Computed values

According to HSE06, monoclinic Nb2K3S11 (C2/c, no. 15) has a calculated band gap of 2.34 eV.
According to N12, orthorhombic Ag2Mo (Cmcm, no. 63) has a ΔEf of 0.58 eV/atom.
At the MACE-MPA-0 (machine-learned potential) level, Ta2Pt2GeSi (Pmc21) shows a lowest ω_opt(Γ) (< 0 if imaginary) of 65.21 cm-1.
At the optB88-vdW level, tetragonal CuN3 (copper(I) azide) (I41/amd, no. 141) (external pressure of 8 GPa) shows a calculated minimum direct energy gap of 0.925 eV. Experiment gives CuN3 (I41/a) at ambient pressure a band gap of 4.17 eV.
According to PBEsol, orthorhombic Al2NiAg (Pmma, no. 51) has a calculated band gap of 0.00 eV.
According to r2SCAN, CsTaSb2O8 (C2/m) (on the lattice of CsTaAs2O8) has a median of the optical transition energies of 8.267 eV.
At the MACE-MPA-0 (machine-learned potential) level, tetragonal Ni3CoFe4 (P4mm, no. 99) (+3% (100) biaxial strain) shows an elastic strain energy of 23.30 meV/atom and a direction-averaged in-plane stress σip (positive for tension) of 10.45 GPa.
At the PBE0@PBE level, tetragonal KRbBrI (P4/mmm, no. 123) (-1.6% (110) biaxial strain) shows a calculated band gap of 5.95 eV.
According to PET-MAD-S 1.6+D3(BJ) (machine-learned potential), tetragonal XeF4 (xenon tetrafluoride) (I4/m, no. 87) has a ΔEf of -0.68 eV/atom. Measurements on XeF4 (solid, P21/c) find a formation enthalpy of -261.5 kJ/mol (298 K).
According to MACE-MPA-0 (machine-learned potential), rhombohedral BiLaMg2O6 (R3, no. 146) (R3 ordering, 25% unlike pairs) has an E_rel (reference: R3 ordering, 100% unlike pairs) of 48.69 meV/atom.
At the HISS level, Ge5S3Te2 (Immm) shows a calculated minimum direct energy gap of 0.317 eV.
According to HSE06, triclinic GaInTeS5 (P1, no. 1) has a calculated minimum direct energy gap of 2.837 eV and a directionally averaged hole effective mass (harmonic mean) of 0.788 mₑ.
According to r2SCAN, monoclinic ZnIn2SiO4 (C2/m, no. 12) (+4.5% (001) biaxial strain) has a maximum distance from In to its first-shell neighbors of 2.467 Å and a strain along the (001) plane normal of -2.445 %.
According to PBEsol, tetragonal Ga3AlAu2Cu2Ta16 (I422, no. 97) has a mean atomic volume of 16.7 Å3/atom.
According to HSE06, orthorhombic In2GeS (Pmm2, no. 25) has a calculated band gap of 0.32 eV.
At the BEEF-vdW level, Pt3AgCu4 (Pmm2) (-2% uniaxial strain along [010]) shows a density of states within about 0.2 eV of the Fermi energy of 0.467 states/eV per atom.
At the SevenNet-l3i5 (machine-learned potential) level, tetragonal Co4FeMn5 (P4/mmm, no. 123) shows an elastic tensor component C11 of 170.2 GPa, an elastic tensor component C12 of 217.0 GPa, an elastic tensor component C13 of 165.9 GPa, an elastic tensor component C33 of 214.3 GPa and an elastic tensor component C44 of 170.1 GPa.
At the BEEF-vdW level, trigonal SnPbMgTe3 (P3m1, no. 156) shows a K0 of 39 GPa.
According to LC-ωPBE, CdMgSeTe (Pmn21) has a calculated band gap of 6.58 eV.
At the PBEsol level, tetragonal GaMn2AgSe4 (I-42m, no. 121) (remark: not the ground state) shows a net spin moment of 1.25 μB/atom.
According to PBEsol, tetragonal ZnHg4SeTe4 (I-4m2, no. 119) (-2% (001) biaxial strain) has a mean atomic volume of 31.6 Å3/atom.
According to r2SCAN-L, wurtzite zinc selenide has a ΔEf of -0.79 eV/atom. Measurements on ZnSe (zincblende, F-43m) find a formation enthalpy of -163.2 kJ/mol (300 K).
According to PBEsol, MgMnMo2O8 (P2) (+1% biaxial strain in the (010) plane, other dimensions held) has a directionally averaged hole effective mass (harmonic mean) of 1.079 mₑ, a maximum local spin moment of 4.162 μB, an elastic strain energy of 1.890 meV/atom and a direction-averaged in-plane stress σip (positive for tension) of 3.233 GPa.
At the HSE06 level, L10 PtCo (+1.12% [100]/[001] shear strain) (remark: doubtful: it relaxed to a cell whose proportions differ from the given one's by over 8%) shows a net spin moment of 1.33 μB/atom. When unstrained PtCo (P4/mmm) is measured, the net moment is 1.2 μB/atom.
At the HSE06 level, monoclinic CdLiKS2 (C2/m, no. 12) shows an average distance from the S site to the atoms in its nearest-neighbour shell of 2.515 Å.
According to HSEsol, alpha-PbO2-type SnO2 (Pbcn) (-1.2% uniaxial strain along [001]) has an E_onset (α = 10 μm⁻¹) of 4.981 eV, a R(589 nm) of 10.30 %, a n(589 nm) of 1.945, an extinction coefficient k at 589 nm of 0.000, a n(193 nm) of 2.162 and an extinction coefficient k at 193 nm of 0.358. As measured, unstrained SnO2 (P42/mnm) has a refractive index of 1.997 (at 589 nm).
At the SOGGA level, cubic Ti2MgO4 (Fd-3m, no. 227) ((111)-plane biaxial strain: -3.6%, cell clamped out of plane) shows a density of states within about 0.4 eV of the Fermi energy of 0.511 states/eV per atom, an elastic strain energy of 39.74 meV/atom and a direction-averaged in-plane stress σip (positive for tension) of -17.42 GPa.
At the r2SCAN level, rhombohedral IrCsF6 (R-3m, no. 166) shows a unit-cell parameter a of 7.981 Å, a lattice parameter c of 7.933 Å, a density of 4.999 g/cm³, a nearest-neighbor distance averaged over all atoms of 2.049 Å, a shortest Ir–X distance (X in the first shell) of 1.903 Å and a maximum distance from Ir to its first-shell neighbors of 1.903 Å.
According to rVV10, C10H6O6 (C2/c) (remark: doubtful) has a directionally averaged hole effective mass (harmonic mean) of 3.497 mₑ.
According to PET-OMat-S (machine-learned potential), rhombohedral Sn2Co3Sc2 (R3m, no. 160) has a ΔEf of -0.43 eV/atom.
At the MACE-MPA-0 (machine-learned potential) level, tetragonal Ca2Ba2As2O (I4/mmm, no. 139) shows a mean atomic volume of 27.7 Å3/atom.
At the WC level, monoclinic Ru6AgNi (P2/m, no. 10) (remark: doubtful: it includes the strain energy of another functional's geometry) shows a ΔEf of 0.24 eV/atom.